First-principles data

According to PBE+D3, the Ag-Au-Cu-Sn compound AgAuCuSn (space group P3m1, no. 156) has a density of states within about 0.2 eV of the Fermi level of 0.378 states/eV per atom and a mean Fermi velocity of 9.305 10⁵ m/s.
At the PBE+D3(BJ) level, Si substituting for Al in HAlO2 (space group Cmc21) (under +0.8% of biaxial strain in the (010) plane, 12.5% Si) shows a lattice constant a of 2.898 Å, a lattice constant b of 12.29 Å, a lattice constant c of 3.750 Å, a mean distance from the doped site to its 6 nearest neighbours of 1.844 Å and a change in volume per atom of 3.119 %.
According to PBEsol+D3(BJ), the (001) surface of orthorhombic SrSnO3 (space group Pnma) (11.6 Å film) (remark: doubtful: it includes the strain energy of another functional's geometry) has a surface energy of 1.64 J/m².
According to DFT (LDA), the (110) facet of TiMoN (titanium molybdenum nitride) (space group Imma, no. 74) (d_slab = 5.9 Å) has a work function of 3.30 eV.
According to SevenNet-l3i5 (machine-learned potential), ordered Cd0.5Zn0.5O (space group R3m, no. 160) has a volume of 14.6 Å³ per atom.
According to PBE+D3(BJ), Bi4Sb2Te9 (space group C2/m, no. 12) has a lattice constant a of 22.60 Å, a lattice constant b of 4.346 Å, a lattice constant c of 11.25 Å, a density of 7.479 g/cm³, a mean distance to the nearest neighbour of 3.065 Å and a β of the conventional cell of 116.5 °.
According to PBE+D3(BJ), the (11-20) facet of calcium subnitride (space group R-3m, no. 166) (d_slab = 3.6 Å) (remark: doubtful: it includes the strain energy of another functional's geometry) has a surface energy of 0.76 J/m².
According to DFT (PBEsol), the (110) facet of B2 nickel monoaluminide (space group Pm-3m, no. 221) (d_slab = 18.4 Å) has a theoretical band gap of 0.00 eV. In the lab, bulk NiAl (CsCl structure, Pm-3m) shows a band gap of 0 eV (metallic, no gap).
According to PBE+D3(BJ), a sheet of HfZrS4 (space group C2/m) (2 layers) has a cleavage energy of 0.42 J/m².
At the DFT (LDA) level, an ultrathin sheet of BiSb3Se3Te3 (space group Cm, no. 8) (2 layers thick) shows a theoretical smallest direct gap of 0.402 eV.
According to DFT (PBEsol), Fe2P-type barium dichloride has a volume of 28.2 Å³ per atom. When BaCl2 (Fm-3m) is measured, the volume is 32.95 Å³/atom (diffraction).
According to HSE06+D3(BJ), VNbO4 (vanadium niobium oxide) (space group Imm2, no. 44) has a largest spin moment on one atom of 1.357 μB.
According to DFT (r2SCAN), Cu substituting for Mg (site 2 of 2) in ordered Mg0.8Zn0.2O (space group C2/m, no. 12) (substitution level 1/20) has a net spin moment of the cell of 1 μB and a largest spin moment on one atom of 0.668 μB.
At the DFT (PBEsol) level, the neutral N vacancy in δ′-niobium mononitride (36-site supercell) shows a density of states within about 0.4 eV of the Fermi level of 0.294 states/eV per atom.
According to DFT (PBE), InBiF4 (indium bismuth fluoride) (space group P2_1, no. 4) has a hole mass (harmonic mean over directions) of 1.957 m_e.
According to optB88-vdW, ScAl3O6 (scandium aluminum oxide) (space group P-3m1, no. 164) (remark: doubtful: it includes the strain energy of another functional's geometry) has an energy of formation of -3.44 eV per atom.
According to DFT (PBE), the (111) facet of fluorite cadmium(II) fluoride (space group Fm-3m, no. 225) (d_slab = 15.9 Å) has a theoretical smallest direct gap of 3.289 eV. As measured, bulk CdF2 (Fm-3m) has a smallest direct gap of 8.4 eV.
According to RPBE, the (111) facet of CaF2-type iron disilicide (d_slab = 12.4 Å) has a work function of 4.90 eV. In experiments on FeSi2 (Cmce), the work function is 4.7 eV (film, ultraviolet photoelectron spectroscopy).
At the HSE06@PBE level, the (110) surface of SnGeO4 (space group I41md) (9.4 Å film) shows an ionization potential of 9.34 eV.
At the DFT (PBEsol) level, the neutral Mg vacancy (site 1 of 3) in Mg3MnZn2O6 (magnesium manganese zinc oxide) (space group P3m1, no. 156) (36-atom supercell, referenced to the pure elements) (remark: not the ground state) shows a defect formation energy of 5.51 eV.
At the DFT (LDA) level, the (100) surface of orthorhombic NiGe (space group Pnma) (5.4 Å film) (remark: doubtful: it includes the strain energy of another functional's geometry) shows a surface energy of 1.99 J/m².
According to DFT (r2SCAN), a neutral Ga antisite on the Ti site in GaTiTaO6 (gallium titanium tantalum oxide) (space group P4_2nm, no. 102) (36-site supercell) has a theoretical widest gap near the Fermi level of 2.360 eV and a theoretical gap between filled and empty levels of 0.000 eV.
At the HSE06@PBE level, ordered CdSe0.5Te0.5 (space group R3m, no. 160) shows a theoretical smallest direct gap of 0.939 eV.
At the DFT (PBEsol) level, ordered Sc0.6In0.2Al0.2N (space group I4mm, no. 107) shows a mean electron mass of 0.24 electron masses.
At the PBE+D3(BJ) level, a neutral Se vacancy (site 3 of 6) in HfTaSe3Te (space group Pm) (24-atom cell) shows a density of states within about 0.4 eV of the Fermi level of 0.458 states/eV per atom.
According to DFT (PBE), Mn substituting for Al (site 2 of 3) in Al3InGa2N6 (aluminum indium gallium nitride) (space group P1, no. 1) (substitution level 1/9) has a net spin moment of the cell of 4 μB.
According to DFT (LDA), an ultrathin sheet of ordered W0.5Mo0.5O3 (space group Pmn2_1, no. 31) (3 layers thick) (remark: doubtful) has an electron affinity of 7.25 eV.
According to DFT (PBE), the In-Al compound In2Al5 (space group R-3m, no. 166) has a lattice constant a of 3.079 Å, a lattice constant c of 50.71 Å, a density of 4.362 g/cm³, a mean distance to the nearest neighbour of 2.891 Å and a shortest distance between two atoms of 2.815 Å.
At the optB88-vdW level, an ultrathin sheet of BiSbSe2Te (space group R3m, no. 160) (2 layers thick) (remark: doubtful) shows an ionization potential of 5.78 eV.
At the DFT (LDA) level, the (100) surface of MoP2 (space group C2/m) (7.4 Å film) (remark: doubtful: it includes the strain energy of another functional's geometry) shows a surface energy of 1.92 J/m².
At the PET-OMat-S (machine-learned potential) level, the (100) facet of Co-Pd compound CoPd (space group Pmmn, no. 59) (d_slab = 7.9 Å) shows a surface energy of 1.77 J/m².
According to DFT (PBEsol), Mn substituting for Fe in Fe2B (space group I4/mcm) (6.25% Mn) has a lattice constant a of 4.986 Å, a lattice constant c of 4.142 Å, a mean distance from the doped site to its 15 nearest neighbours of 2.447 Å and a change in volume per atom of -0.336 %.